A15 Nb3Au: theory against experiment

Volume
- calculated, rev-vdW-DF2: 17.66 Å³/atom
- calculated, LDA: 16.96 Å³/atom
- calculated, HISS: 17.57 Å³/atom
- calculated, PBE: 17.93 Å³/atom
- calculated, MS-PBEl: 17.54 Å³/atom
- calculated, LAK: 18.49 Å³/atom
- calculated, r2SCAN: 17.75 Å³/atom
- calculated, MACE-MPA-0 (machine-learned potential): 17.8 Å³/atom
- calculated, optPBE-vdW: 18.04 Å³/atom
- calculated, HSE06: 17.59 Å³/atom
- calculated, optB86b-vdW: 17.62 Å³/atom
- calculated, PBE0: 17.64 Å³/atom
- calculated, PBEsol: 17.31 Å³/atom
- calculated, PET-OMAD-S (machine-learned potential): 17.32 Å³/atom
- expt.: 17.73 Å³/atom (diffraction)
- expt.: 17.66 Å³/atom (diffraction)
- expt.: 17.56 Å³/atom (diffraction)